{"formula": "tetragonal ordered MgSe0.25Te0.75", "sg": "P-4m2", "case": "-0.75% biaxial strain in the (100) plane", "xc": "HSE06@PBE", "calculated smallest direct gap [eV]": 2.974}
{"formula": "B3 magnesium sulphide", "case": "+0.75% uniaxial strain along [111]", "xc": "HSE06@PBE", "calculated smallest direct gap [eV]": 4.422}
{"formula": "trigonal hafnium dioxide", "sg": "P3121", "case": "+1.5% shear strain between [11-20] and [1-100]", "xc": "GGA-PBEsol", "calculated smallest direct gap [eV]": 4.623, "measured": "unstrained HfO2 (monoclinic, P21/c): smallest direct gap 5.61 eV (powder, 300 K, diffuse reflectance)"}
{"formula": "trigonal BiTiLaO6", "sg": "P312", "xc": "HSE", "calculated smallest direct gap [eV]": 3.079}